First-principles data

- In2PSb (P3m1): MACE-MPA-0 (machine-learned potential) atomic volume 31.2 Å3/atom
- NaLi₂Te₃ (P6̄2m): GGA-PBEsol atomic volume 27.2 Å3/atom
- KLaTi₂O₆ (P4/mmm): BLYP atomic volume 12.6 Å3/atom
- rocksalt tantalum(IV) carbide (Fm3̄m): GGA-PBE atomic volume 11.1 Å3/atom; vs observed: volume = 11.04 Å³/atom (diffraction)
- TiCoCu2 (P4mm), +0.5% biaxial strain in the (001) plane: EAM (force field) (remark: doubtful: it relaxed to a cell whose proportions differ from the given one's by over 8%) atomic volume 13.2 Å3/atom
- ThCr2Si2-type SrCo₂P₂ (I4/mmm): GGA-PBE atomic volume 16.6 Å3/atom; vs observed: volume = 16.71 Å³/atom (diffraction)
- W₃MoRu₂ (Amm2), at 8 GPa: GGA-PBEsol atomic volume 14.6 Å3/atom
- ScBiMn₂O₆ (R3): GGA-PBEsol atomic volume 11.4 Å3/atom